1. K3In2Br5 (I4/mmm): TASK mean electron effective mass 0.42 m_e
2. Ca3Al4Cd2 (P-62m): WC calculated band gap 0.00 eV
3. SrAg2SeTe (P3m1): TASK mean electron effective mass 0.20 m_e
4. BSiGeP (Cc, monoclinic): r²SCAN+SOC (remark: doubtful: it includes the strain energy of another functional's geometry) formation energy -0.11 eV/atom
5. Mg2ZnO3 (Cc, monoclinic), biaxial ε∥ = +2.4%, (001) plane: PBEsol energy relative to the unstrained cell 10.21 meV/atom, mean in-plane stress, positive in tension 5.611 GPa
6. ordered Hf0.5Zr0.5O2 (P21/m, monoclinic): HSE06 calculated band gap 6.14 eV
7. ScGaAlN3 (I4mm, tetragonal), at 5 gigapascals: r2SCAN calculated band gap 1.20 eV
8. Ti2MoC2Si (P63mc, hexagonal): rSCAN density of states within about 0.4 eV of the Fermi level 0.348 states/eV per atom
9. TiV2Mo (Fm-3m): PBEsol bulk modulus 192 GPa
10. MgTaPt2 (P4/mmm): PBEsol volume 15.7 Å³/atom
11. ordered Sr0.75Ca0.25Se (Cmmm, orthorhombic): HSE06 volume 29.7 Å³/atom
12. MgNb2O6 (P21/c, monoclinic): r2SCAN volume 12.0 Å³/atom; vs experiment: MgNb2O6 (Pbcn): volume = 11.31 Å³/atom (diffraction)
13. HfPtPd2 (P4/mmm, tetragonal): HSE06 volume 15.9 Å³/atom
14. AgLa2Y (I-4m2), on the lattice of MgLa2Y: r2SCAN (remark: without LO-TO splitting) highest zone-center phonon frequency 102 cm-1
15. Cu7Ga (Fm-3m): HSE12s bulk modulus 117 GPa
16. Fe2NiSn (F-43m, cubic): PBEsol+SOC net magnetic moment 1.28 μB/atom